Calculations on alpha-gallium mononitride ((10-10) in-plane biaxial strain of +3%) with PET-MAD-S 1.6 (machine-learned potential) yield a volume per atom of 12 A^3/atom. In experiments on unstrained GaN (P63mc), the volume is 11.52 Å³/atom (diffraction).